{"compound": "CoPt6Cu5", "space_group": "Immm", "method": "EAM (force field)", "softest optical mode frequency at q = 0 (negative if unstable) [cm^-1]": 68.07}
{"compound": "ordered In0.5Al0.25Ga0.25S", "space_group": "C2", "system": "at a pressure of 4 GPa", "method": "DFT (PBEsol)", "a [Å]": 9.473, "length of lattice vector b [Å]": 7.390, "c-axis lattice parameter [Å]": 5.925, "ρ [g cm⁻³]": 4.666, "mean NN distance [Å]": 2.441, "shortest Al nearest-neighbour distance [Å]": 2.264}
{"compound": "Ge1 O3 Ti1", "space_group": "Pm-3m", "method": "MACE-MPA-0 (machine-learned potential)", "polycrystalline longitudinal sound velocity [km/s]": 7.061, "S-wave velocity of the polycrystalline material [km/s]": 3.551, "Debye temperature derived from elastic moduli [K]": 521.2}
{"compound": "O3 Ru1 Sr1", "space_group": "P63mc", "method": "MACE-MPA-0 (machine-learned potential)", "volume per atom [Å³ per atom]": 14.1, "experimental value": "O3 Ru1 Sr1 (Pnma): volume 12.08 Å³/atom (diffraction)"}
{"compound": "MgCd3SeTe3", "space_group": "R3m", "method": "DFT (PBEsol)", "reciprocal of the direction-averaged inverse hole effective mass [m_0]": 0.196, "isotropic shear modulus μ (Hill approximation) [GPa]": 14.22, "aggregate Young's modulus Y (VRH) [GPa]": 38.34, "C11 [GPa]": 65.88, "C12 [GPa]": 32.82}
{"compound": "In6N3As2Sb", "space_group": "Cm", "method": "PET-MAD-S 1.6 (machine-learned potential)", "isotropic shear modulus μ (Hill approximation) [GPa]": 31.21, "aggregate Young's modulus Y (VRH) [GPa]": 82.58, "Poisson's ratio from the Hill-averaged bulk and shear moduli": 0.323, "Vickers hardness HV from an empirical formula [GPa]": 4.712, "polycrystalline longitudinal sound velocity [km/s]": 4.355, "S-wave velocity of the polycrystalline material [km/s]": 2.226}
{"compound": "Fe1 Mg2 O6 Ru1", "space_group": "R3", "system": "ordered R3 structure with 23% unlike-atom pairs", "method": "HSEsol", "remark": "doubtful: it includes the strain energy of another functional's geometry", "energy relative to the R3 ordering with 100% unlike pairs [meV/atom]": -58.15}
{"compound": "Se3 Te3 Ti1 Zr2", "space_group": "P3m1", "system": "at a pressure of 1.5 GPa", "method": "rev-vdW-DF2", "volume per atom [Å³ per atom]": 25.2}
{"compound": "Fe2B", "space_group": "I4/mcm", "system": "+2.4% biaxial strain in the (001) plane, other dimensions held", "method": "DFT (PBEsol)", "net magnetization [μ_B/atom]": 1.20, "experimental value": "unstrained Fe2B (Al2Cu type, I4/mcm): saturation moment per atom 1.28 μB (bulk magnetic measurements)"}
{"compound": "YAu2Zn5", "space_group": "Immm", "system": "-1.5% biaxial strain in the (001) plane", "method": "PET-OMAD-S (machine-learned potential)", "E_strained − E_unstrained [meV/atom]": 2.648, "average in-plane normal stress (+ tensile, − compressive) [GPa]": -1.616}
{"compound": "ordered Sn0.5Ge0.5Bi2Te4", "space_group": "C2/m", "method": "rev-vdW-DF2", "formation energy from the elements [eV atom⁻¹]": -0.22}
{"compound": "C4H7BrClNS2", "space_group": "Cc", "system": "at a pressure of 2 GPa", "method": "rVV10", "computed minimum vertical band gap [eV]": 1.988}